Computed values

We ran DFT-LDA on BN (P6$_{3}$/mmc) and found that its cell volume per atom is 8.5 Å3/atom. Measurements on it find a volume of 9.04 Å³/atom (diffraction).

When AgAl (P-6m2) (+0.8% biaxial strain in the (0001) plane) is calculated with SCAN, the cell volume per atom is 16.3 Å3/atom. As measured, unstrained AgAl (R-3m) has a volume of 17.18 Å³/atom (diffraction).

We ran LAK on ZrSnSe$_{4}$ (Cmmm) and found that its DOS near E$_{F}$ (about ±0.2 eV) is 0.114 states/eV per atom.

We ran WC on Ba$_{3}$MgNb$_{2}$O$_{9}$ (P-3m1) (at 10 GPa) and found that its electron effective mass is 0.67 mₑ.

We ran SCAN on YScGaN$_{3}$ (Imm2) and found that its harmonic mean of the directional hole effective masses is 0.475 mₑ.

We ran DFT (PBEsol) on Ni3Al (Pm-3m) (on the lattice of Ni3Sb) and found that its DOS near E$_{F}$ (about ±0.2 eV) is 0.981 states/eV per atom, its mean Fermi velocity ⟨v$_{F}$⟩ is 2.235 10⁵ m/s, its near-E$_{F}$ spin polarization is -50.51 % and its maximum site-projected spin moment is 0.264 μ_B. Measurements on unstrained Ni3Al (cubic Cu3Au type (L1_2), Pm-3m) find an ordered moment of 0.075 μB (for Ni, magnetisation).

When Rb$_{5}$Cl$_{3}$Br$_{2}$ (Immm) (+1% biaxial strain in the (001) plane) is calculated with DFT (PBEsol) (remark: doubtful), the harmonic mean of the directional hole effective masses is 1.940 mₑ.

We ran DFT (PBE) on GeS$_{2}$ (I-42d) (+3% uniaxial strain along [110]) and found that its cell volume per atom is 25.8 Å3/atom. Experimentally, unstrained GeS2 (I-42d) has a volume of 22.88 Å³/atom (diffraction).

When Sc$_{2}$InGaO$_{6}$ (R3) (+1.5% biaxial strain in the (0001) plane) is calculated with MACE-MPA-0 (machine-learned potential), the strain energy is 5.418 meV/atom and the average in-plane normal stress (+ tensile, − compressive) is 4.830 GPa.

When GaB$_{5}$N$_{5}$P (Cm) is calculated with PBE+D3(BJ), the ΔH$_{f}$ is -0.88 eV atom⁻¹.

When HfSnGeSiS8 (P2) is calculated with DFT (PBEsol), the S-site bond distance averaged over the first neighbor shell is 2.212 Å.

We ran DFT (PBE) on Ba$_{2}$ScTaO$_{6}$ (P4/mmm) and found that its elastic modulus C$_{33}$ is 237.7 GPa, its elastic modulus C$_{44}$ is 84.95 GPa, its Poisson's ratio (Voigt–Reuss–Hill average) is 0.236, its v$_{L}$ (polycrystal) is 6.220 km/s, its S-wave velocity of the polycrystalline material is 3.657 km/s and its elastic-constant Debye temperature T$_{D}$ is 496.9 K.

We ran DFT (PBEsol) on MnVP$_{2}$ (P-3m1) and found that its DOS near E$_{F}$ (about ±0.2 eV) is 0.737 states/eV per atom, its mean Fermi velocity ⟨v$_{F}$⟩ is 2.402 10⁵ m/s, its near-E$_{F}$ spin polarization is -3.53 % and its maximum site-projected spin moment is 1.788 μ_B.

We ran DFT (PBE) on eskolaite (Cr$_{2}$O$_{3}$) (at 5 GPa) and found that its unit-cell parameter a is 4.899 Å, its unit-cell edge length c is 13.75 Å, its ρ$_{calc}$ is 5.298 g/cc, its mean NN distance is 1.952 Å, its shortest center-to-vertex distance in the O coordination polyhedron is 1.952 Å and its first-shell O bond distance (max.) is 2.014 Å. When Cr2O3 (R-3c) at ambient pressure is measured, a = 4.961, c = 13.599 Å and the density is 5.21 g/cm³ (specific gravity).

When ZnSnSe2 (P-6m2) is calculated with r2SCAN+rVV10 (remark: doubtful: the cell isn't fully relaxed), the cell volume per atom is 30.6 Å3/atom.

We ran DFT (PBE) on Si$_{5}$C$_{4}$Ge (R3m) (at 5 GPa) (remark: doubtful: the cell's symmetry or starting geometry may have kept it from a lower structure) and found that its DOS near E$_{F}$ (about ±0.2 eV) is 0.229 states/eV per atom.

When W2S3Se (R3m) is calculated with PBE+D3(BJ), the cell volume per atom is 17.9 Å3/atom.

We ran DFT (PBEsol) on Cs$_{2}$TaNbO$_{6}$ (P4/mmm) and found that its K$_{0}$ is 187 GPa.

We ran r2SCAN meta-GGA on Pb$_{5}$HgS$_{6}$ (P-6m2) and found that its electron effective mass is 0.35 mₑ.

We ran DFT (PBE) on ZrNb$_{2}$TaSi$_{8}$ (C222) (+3.6% biaxial strain in the (001) plane) and found that its computed VBM–CBM gap is 0.00 eV.

We ran DFT (PBEsol) on W2GeSi3 (Amm2) (+1.5% biaxial strain in the (100) plane) and found that its cell volume per atom is 14.1 Å3/atom.

When CaMgTe$_{2}$ (P3m1) (+3.6% biaxial strain in the (0001) plane) is calculated with DFT (PBEsol), the computed VBM–CBM gap is 1.81 eV.

We ran GLLB-SC on defect chalcopyrite CdGa$_{2}$Se$_{4}$ (I-4) (-1% biaxial strain in the (110) plane) and found that its computed lowest direct band-gap energy E$_{dir}$ is 2.517 eV. Experimentally, unstrained CdGa2Se4 (I-4) has a smallest direct gap of 2.41 eV (direct, optical absorption).

When MgZnSnO$_{4}$ (Imma) (+1.6% biaxial strain in the (001) plane) is calculated with DFT (PBEsol), the cell volume per atom is 11.5 Å3/atom.

When Co (Fm-3m) is calculated with DFT (PBE), the magnetization M is 1.69 Bohr magnetons per atom. In experiments on Co (Fm-3m), the saturation moment per atom is 1.74 μB (fcc, saturation magnetization).

When Au (Fm-3m) is calculated with DFT-LDA, the cell volume per atom is 16.6 Å3/atom. In experiments on it, the volume is 16.96 Å³/atom (diffraction).

We ran HSEsol on HfVTe$_{4}$ (P2/m) and found that its maximum site-projected spin moment is 1.876 μ_B.

When L10 NiCu (+0.5% uniaxial strain along [110]) is calculated with DFT (PBEsol), the computed VBM–CBM gap is 0.00 eV.

When YGaAl6N8 (C2/m) is calculated with MACE-MPA-0 (machine-learned potential), the K$_{0}$ is 220 GPa.

We ran r2SCAN+rVV10 on L12 NbRu$_{3}$ (Pm-3m) and found that its DOS near E$_{F}$ (about ±0.2 eV) is 1.072 states/eV per atom, its mean Fermi velocity ⟨v$_{F}$⟩ is 4.961 10⁵ m/s, its Hill-averaged shear modulus G$_{H}$ is 142.2 GPa, its Hill-averaged Young's modulus is 367.5 GPa, its elastic modulus C$_{11}$ is 424.9 GPa and its elastic modulus C$_{12}$ is 229.6 GPa.

When Fe$_{2}$PtCo (I4/mmm) is calculated with DFT-LDA, the magnetization M is 1.70 Bohr magnetons per atom.

We ran DFT (PBEsol) on PtCo$_{3}$Si$_{4}$ (R3) and found that its ΔH$_{f}$ is -0.62 eV atom⁻¹.